Q: What does r²SCAN give for Au₂Ga₂Se₃S [Cm]?
A: The mean high-frequency relative permittivity is 6.814 and the zero-frequency electronic refractive index (directional average) is 2.610.

Task: estimate the GGA-PBEsol result for LiScAlBiO6 [R3].
Answer: mean high-frequency relative permittivity 5.274 and zero-frequency electronic refractive index (directional average) 2.297

Task: estimate the GGA-PBEsol result for BaCaGe₄O₁₀ [P1].
Answer: mean high-frequency relative permittivity 4.057 and zero-frequency electronic refractive index (directional average) 2.014

Task: estimate the r²SCAN result for BaSrLa₂F₁₀ [C2].
Answer: mean high-frequency relative permittivity 2.458 and zero-frequency electronic refractive index (directional average) 1.568

Task: estimate the r²SCAN result for NaLiHgSiSe₄ [I-4].
Answer: mean high-frequency relative permittivity 5.785 and zero-frequency electronic refractive index (directional average) 2.405

Q: What does GGA-PBEsol give for K₂SnSeTe [P2₁/m] (remark: doubtful)?
A: The mean high-frequency relative permittivity is 6.801 and the zero-frequency electronic refractive index (directional average) is 2.608.

Q: What does r2SCAN+D4 give for Sr₂AuO₂Br [R-3m]?
A: The mean high-frequency relative permittivity is 3.661, the zero-frequency electronic refractive index (directional average) is 1.913 and the Δn (ne − no) is 0.003.

Task: estimate the r²SCAN result for Li₂RbPSe₄ [I-42m].
Answer: mean high-frequency relative permittivity 4.401 and zero-frequency electronic refractive index (directional average) 2.098

Q: What does r²SCAN give for ScSeF [Cmcm]?
A: The mean high-frequency relative permittivity is 6.181 and the zero-frequency electronic refractive index (directional average) is 2.486.

Task: estimate the GGA-PBEsol result for Mg2CdHgZnTe5 [Cm] (remark: doubtful).
Answer: mean high-frequency relative permittivity 8.234 and zero-frequency electronic refractive index (directional average) 2.869

Q: What does GGA-PBEsol give for CsScC2S6 [R-3] (remark: doubtful)?
A: The mean high-frequency relative permittivity is 5.468 and the zero-frequency electronic refractive index (directional average) is 2.338.

Task: estimate the PBEsol+U result for BaVPO6 [P312].
Answer: mean high-frequency relative permittivity 4.490 and zero-frequency electronic refractive index (directional average) 2.119

Task: estimate the GGA-PBEsol result for Ra₂SrCaBr₈ [C2/m] (+2% uniaxial strain along [010]).
Answer: mean high-frequency relative permittivity 3.454 and zero-frequency electronic refractive index (directional average) 1.859

Task: estimate the GGA-PBEsol result for Ga₂In₂BN₅ [Imm2] (remark: doubtful).
Answer: mean high-frequency relative permittivity 7.420 and zero-frequency electronic refractive index (directional average) 2.724

Task: estimate the GGA-PBEsol result for MgZnS₂ [I-42d].
Answer: mean high-frequency relative permittivity 4.982, zero-frequency electronic refractive index (directional average) 2.232 and Δn (ne − no) 0.018

Task: estimate the GGA-PBEsol result for cubic CsPbF₃ [Pm-3m].
Answer: mean high-frequency relative permittivity 3.081, zero-frequency electronic refractive index (directional average) 1.755 and Δn (ne − no) 0.000
As measured, it has a refractive index of 1.599 (powder, at 589 nm, grain immersion).

Task: estimate the LDA result for CsRbTeF4Br2 [I-4m2].
Answer: mean high-frequency relative permittivity 2.900, zero-frequency electronic refractive index (directional average) 1.703 and Δn (ne − no) 0.435

Task: estimate the GGA-PBEsol result for InGa₄Al₃N₈ [R3m] (remark: doubtful).
Answer: mean high-frequency relative permittivity 5.829, average lattice thermal conductivity at 300 K 72.50 W/m·K, lattice thermal conductivity κ⊥ (normal to c) at 300 K 94.84 W/m·K, phonon thermal conductivity along the c-axis at 300 K 27.82 W/m·K, isotropic average of the lattice thermal conductivity tensor at 300 K in the absence of isotopic disorder 78.60 W/m·K and zero-frequency electronic refractive index (directional average) 2.414

Task: estimate the LDA result for Na2TlPSe4 [I-42m] (at 2 GPa).
Answer: mean high-frequency relative permittivity 7.401, zero-frequency electronic refractive index (directional average) 2.720 and Δn (ne − no) 0.255

Q: What does r²SCAN give for AlPS₂TeSe [P1] (2 + 2 superlattice)?
A: The mean high-frequency relative permittivity is 5.944 and the zero-frequency electronic refractive index (directional average) is 2.438.

Task: estimate the GGA-PBEsol result for Hg₂SiSe₂S₂ [P1] (remark: doubtful).
Answer: mean high-frequency relative permittivity 8.877 and zero-frequency electronic refractive index (directional average) 2.979

Task: estimate the AM05 result for K₂MgSiS₄ [I-42m].
Answer: mean high-frequency relative permittivity 4.072, zero-frequency electronic refractive index (directional average) 2.018 and Δn (ne − no) 0.103

Q: What does HLE16 give for Cs₂TlCl₅ [I4mm]?
A: The mean high-frequency relative permittivity is 2.356 and the zero-frequency electronic refractive index (directional average) is 1.535.

Q: What does r2SCAN+D3(BJ) give for Na2YScS4 [P2/m]?
A: The mean high-frequency relative permittivity is 5.099 and the zero-frequency electronic refractive index (directional average) is 2.258.